Within MACE-MPA-0 (machine-learned potential), MgSnN2 in P3m1, no. 156 (at 8 GPa) is found to have a volume of 13.7 Å³ per atom.
Within PBE, LaTiFe4Si4 in C2/m, no. 12 (+3% uniaxial strain along [010]) is found to have a volume of 14.8 Å³ per atom.
CaGa2P2 in P6_3/mmc, no. 194 (at 3 GPa) was studied in r2SCAN, where its volume equals 20.2 Å³ per atom.
Within PET-OMat-S+D3(BJ) (machine-learned potential), Na2ZnSi2O6 in Fdd2, no. 43 (+0.75% uniaxial strain along [010]) is found to have a volume of 12.9 Å³ per atom. Experiment gives unstrained Na2ZnSi2O6 (Fdd2) a volume of 12.87 Å³/atom (diffraction).